Q: What does HSE06 give for Sn<sub>2</sub>PbSi<sub>5</sub> (space group P-42m) (with the lattice vectors of Sn<sub>2</sub>GeSi<sub>5</sub>)?
A: The theoretical minimum vertical band gap is 0.510 eV.

Q: What does revPBE give for LuScO<sub>2</sub>Br<sub>2</sub> (space group P4mm) ((001) plane strained biaxially by -1.2%)?
A: The theoretical minimum vertical band gap is 3.982 eV.

Q: What does r²SCAN+D3(BJ) give for lanthanum copper oxyselenide (space group P4/nmm) ((110) plane strained biaxially by -0.5%)?
A: The theoretical minimum vertical band gap is 1.840 eV.
In the lab, unstrained LaCuOSe (ZrCuSiAs type, P4/nmm) shows a band gap of 2.8 eV.

Task: estimate the HSE06@PBE result for SrPbPI (space group Pmm2).
Answer: theoretical minimum vertical band gap 1.702 eV

Q: What does PBEsol give for TaNbO<sub>5</sub> (space group I4mm)?
A: The theoretical minimum vertical band gap is 1.291 eV.

Task: estimate the RPBE result for Ga<sub>3</sub>AlN<sub>4</sub> (space group P-43m).
Answer: theoretical minimum vertical band gap 2.607 eV
In the lab, Ga3AlN4 (alloy, P63mc) shows a band gap of 3.95 eV (film, 106 nm, 300 K, spectroscopic ellipsometry).

Task: estimate the HSE06@PBE result for TaNb<sub>3</sub>N<sub>4</sub> (space group Pmm2) (-1.5% axial strain in the [010] direction).
Answer: theoretical minimum vertical band gap 1.215 eV

Q: What does HSE06 give for K<sub>2</sub>TaNbO<sub>6</sub> (space group Amm2)?
A: The theoretical minimum vertical band gap is 3.209 eV.